According to HSE06, Ti₂VCu in P4₂/mmc (fixed Ti₂VAu cell) has a theoretical band gap of 0.00 eV.

At the vdW-DF level, Pb2ClF5 in I4mm (remark: doubtful: it relaxed to a cell whose proportions differ from the given one's by over 8%) shows a hole mass (harmonic mean over directions) of 8.297 m_e, a highest zone-centre vibration of the computed cell of 449.0 cm⁻¹ and an energy of mixing from PbF3 and PbCl3 in the Fm-3m structure of -30.37 meV/atom.

According to HSE06, KInC₂O₆ in R-3 (+0.8% isotropic strain within the (0001) plane) has a volume of 13.4 Å³/atom.

At the LDA level, GaAl₂PSb₂ in P3m1 shows a volume of 25.2 Å³/atom.

At the BEEF-vdW level, Sr₂SeH₂ in P-3m1 shows a mean electron effective mass of 0.60 m_e.

At the GW (G0W0 from HSE06) level, ZrAs₂O₆F₂ in P-3m1 (P = 2 GPa) shows a theoretical smallest direct gap of 7.242 eV.

At the GW (G0W0 from r²SCAN) level, gallium tantalate in C2/m (fixed InTaO₄ cell) shows a theoretical band gap of 5.12 eV. In experiments on unstrained GaTaO4 (P2/c), the band gap is 4.61 eV (powder, diffuse reflectance).

At the r2SCAN level, RuPtP in F-43m shows an electron-phonon coupling constant λ of 0.225 and an electrons' mean free path at 300 K of 20.34 nm.

According to optB88-vdW, Y₂ZnGa₃ in P3m1 has a density of states within about 0.2 eV of the Fermi level of 0.517 states/eV per atom.

According to LDA, Zn₆Te₅S in Cm ((001)-plane biaxial strain: +2%, cell clamped out of plane) has a theoretical band gap of 0.63 eV.

At the r2SCAN level, Li₄Zr₂Se₃S₃ in Cm shows a volume of 22.2 Å³/atom.

At the r2SCAN level, GaAlPSb in I2₁2₁2₁ shows a lowest optical phonon at the zone centre (negative if imaginary) of 86.97 cm⁻¹.

At the PBEsol+SOC level, CoTe in P63/mmc shows a density of states within about 0.4 eV of the Fermi level of 0.895 states/eV per atom.

According to SevenNet-0 (machine-learned potential), SrPdPt₂O₆ in Cmmm has a bulk modulus of 167 GPa.

According to PET-OMat-S (machine-learned potential), FeGaSi in F-43m has a volume of 14.2 Å³/atom.

According to PET-OMat-S (machine-learned potential), stannite Cu₂HgSnS₄ ([110] axis strained uniaxially by -1%) has a volume of 21.8 Å³/atom.

According to LC-ωPBE+SOC, PtCl₃I in C2/m ((001)-plane biaxial strain: +2.4%, cell clamped out of plane) has a theoretical smallest direct gap of 6.133 eV.

At the HSE06 level, VFeP in P6₃/mmc shows a density of states within about 0.2 eV of the Fermi level of 0.458 states/eV per atom.

At the G0W0+BSE level, SrCa₅O₆ in C2/m ((001)-plane biaxial strain: -1.5%, cell clamped out of plane) shows a refractive index at 589 nm with excitons of 1.940.

At the PBEsol level, CaSnSeO₆ in P312 (remark: without LO-TO splitting) shows a highest zone-center phonon frequency of 660 cm-1.

According to mBEEF, GeNi₃Si₂ in P4mm has a density of states within about 0.2 eV of the Fermi level of 0.532 states/eV per atom.

At the PET-OMAD-S (machine-learned potential) level, WMoPt₂ in P4/mmm shows a bulk modulus of 294 GPa.

At the r2SCAN level, Tl2ZnF4 in I4/mmm (on the lattice of K2ZnF4) shows a mean distance to the nearest neighbour of 2.163 Å and a mean distance from the Tl site to its 9 nearest neighbours of 2.815 Å.

At the PBEsol level, InGaAl₂Sb₄ in P-42m shows an elastic constant C13 of 37.75 GPa, an elastic constant C33 of 74.10 GPa, an elastic constant C44 of 34.37 GPa, a Poisson's ratio (Hill average) of 0.273, a Vickers hardness (empirical estimate) of 4.068 GPa and a longitudinal speed of sound in a polycrystal of 4.165 km/s.

At the PBEsol level, Ga₄PAs₂Sb in Amm2 shows a volume of 23.4 Å³/atom.

At the HSE06 level, In3Sn2PbSb3 in R3 shows a bulk modulus of 34 GPa.

According to r2SCAN, AgCd₂GaO₄ in Pmn2₁ has a formation energy of -1.27 eV/atom.

According to PBEsol, GaAl4As4P in I-4m2 has a formation energy of -0.43 eV/atom.

At the LAK level, WMoRu2 in Pmmm shows a formation energy of 0.10 eV/atom.

At the optPBE-vdW level, RbAuH₃ in I4/mmm shows a volume of 16.8 Å³/atom.

At the LAK level, Ag₂Zn in I4/mmm (+2.4% isotropic strain within the (100) plane) shows a density of states within about 0.2 eV of the Fermi level of 0.272 states/eV per atom and a mean Fermi velocity of 12.06 10⁵ m/s.

According to PBEsol, TaTiW₂ in P2/m has a density of states within about 0.2 eV of the Fermi level of 1.123 states/eV per atom, a mean Fermi velocity of 3.917 10⁵ m/s, a shear modulus (Hill average) of 75.87 GPa, a Young's modulus (Hill average) of 205.5 GPa, a Drude plasma energy (mean over directions) of 6.597 eV and a resistivity times mean free path, ρλ (mean over directions) of 6.145 10⁻¹⁶ Ω m².